formula  symmetry  experimental value  functional  volume [Å³ per atom]
VMoS4  Cm  -  SCAN+rVV10  17.5
InAg2  Pnma  -  PET-MAD-S 1.6 (machine-learned potential)  19.0
Pt6Y2P  R-3m  -  PET-OMAD-S (machine-learned potential)  17.1
SnZn5CaLi5  Cm  -  SG4  17.0
In2Ba3O5Se  P4/mmm  -  hybrid DFT (HSE06)  18.9
RbHS  Cmcm  -  hybrid DFT (HSE06)  26.8
Ga3VNb2F18  P-1  -  DFT-PBEsol  16.7
Pb4TeSO10  Cm  -  DFT-PBEsol  16.6
TaBaO3  Pm-3m  -  hybrid DFT (HSE06)  13.6
Ga2NiSc  Cmcm  volume 15.59 Å³/atom (diffraction)  SevenNet-l3i5 (machine-learned potential)  15.7
Cu4CaSbAs  Cmmm  -  PET-OMat-S (machine-learned potential)  17.1
full-Heusler GaNi2Zr  -  volume 14.21 Å³/atom (diffraction)  DFT-PBEsol  13.7